How well do first-principles methods describe ScNi5 (P6/mmm)?

Volume
- calculated, CHGNet 0.3.0 (machine-learned potential): 12.78 Å³/atom
- calculated, SevenNet-l3i5 (machine-learned potential): 12.81 Å³/atom
- calculated, MACE-MPA-0 (machine-learned potential): 12.93 Å³/atom
- calculated, SevenNet-0 (machine-learned potential): 12.8 Å³/atom
- calculated, DFT-PBEsol: 12.32 Å³/atom
- calculated, DFT-r2SCAN: 12.49 Å³/atom
- calculated, RPBE: 13.29 Å³/atom
- calculated, DFT-PBE: 12.9 Å³/atom
- calculated, PET-OMat-S (machine-learned potential): 12.77 Å³/atom
- experiment: 12.34 Å³/atom (diffraction)

Lattice constant c
- calculated, DFT-PBE: 3.964 Å
- calculated, DFT-r2SCAN: 3.917 Å
- calculated, DFT-PBEsol: 3.906 Å
- experiment: 3.887 Å (diffraction)

Lattice constant a
- calculated, DFT-r2SCAN: 4.704 Å
- calculated, DFT-PBE: 4.747 Å
- calculated, DFT-PBEsol: 4.676 Å
- experiment: 4.69 Å (diffraction)